First-principles data

TlVMoCl6 [P3m1] | r2SCAN+U | volume: 29.3 Å³ per atom
LiGdSn₂ [Cmcm, No. 63] | r2SCAN | volume: 23.6 Å³ per atom
Rb₄OBr₂ [I4/mmm, No. 139] | r2SCAN | volume: 36.5 Å³ per atom; vs measured: volume 36.52 Å³/atom (diffraction)
La₂TiSeS₄ [Pmc2₁, No. 26] | r2SCAN+rVV10 | volume: 22.1 Å³ per atom
NaMn₂O₄ [C2/m, No. 12] | r2SCAN | volume: 10.0 Å³ per atom
alpha′-AlH₃ | r2SCAN | volume: 9.8 Å³ per atom; vs measured: AlH3 (Pnnm): volume 9.52 Å³/atom (293 K, diffraction)
SrGaSiH [P3m1] | r2SCAN | volume: 18.7 Å³ per atom; vs measured: volume 19.00 Å³/atom (diffraction)
HgCo₂O₄ [Pmma, No. 51] | PBE | volume: 13.4 Å³ per atom